Computed values

MnS (R-3m); r2SCAN; largest on-site spin moment: 4.343 μB; vs measured: MnS (α, Fm-3m): ordered moment 5 μB (for Mn, low temperature, neutron diffraction)
GaSc2N3 (P3m1), neutral Sc vacancy (site 3 of 4), 36-atom cell; PBE; largest on-site spin moment: 0.549 μB
AuCrS2 (R-3m); PBE; largest on-site spin moment: 2.925 μB
Al$_{2}$GaGdO$_{6}$ (Cm); LAK; largest on-site spin moment: 6.698 μB
EuSrO2 (P4/mmm), (110) surface, 5.1 Å film; r2SCAN; largest on-site spin moment: 6.535 μB
1T-HfS$_{2}$, neutral hydrogen at an interstitial site, (0001)-oriented, in-plane biaxial strain of +3%, supercell size 27 atoms; PBE+D3(BJ); largest on-site spin moment: 0.069 μB
CrCuS$_{2}$ (R3m); r2SCAN; largest on-site spin moment: 2.829 μB; vs measured: ordered moment 2.37 μB (for Cr, by neutron diffraction)
(010)-oriented CoLi$_{2}$O$_{4}$Ti surface (C2/m), 7.4 Å thick; PBE (remark: doubtful); largest on-site spin moment: 2.467 μB
Cl$_{4}$MnNa$_{2}$ (Pbam); PBE; largest on-site spin moment: 4.465 μB
InN$_{4}$Sc$_{2}$Y (R-3m), neutral missing indium atom, supercell of 32 atoms; r2SCAN; largest on-site spin moment: 0.098 μB
Cr$_{2}$MgO$_{4}$ (I4$_{1}$/amd); PBE; largest on-site spin moment: 2.964 μB; vs measured: ordered moment 2.08 μB (for Cr, neutron diffraction)
elpasolite F$_{6}$FeNaRb$_{2}$; PBE+U; largest on-site spin moment: 4.262 μB
spinel CdCr$_{2}$S$_{4}$; PBE; largest on-site spin moment: 2.860 μB; vs measured: ordered moment 3 μB (normal cubic spinel, single crystal, for Cr, 2 K, SQUID magnetometry)
BaMn$_{2}$O$_{6}$Sr (P-6m2); PBEsol (remark: not the ground state); largest on-site spin moment: 2.683 μB
ordered Mg$_{0.5}$Zn$_{0.5}$F$_{2}$ (Cmmm), indium-for-zinc substitution, 1-in-4 replacement; mBJ; largest on-site spin moment: 0.666 μB
Cl$_{6}$CsNi$_{2}$Rb (P-6m2); LDA; largest on-site spin moment: 1.382 μB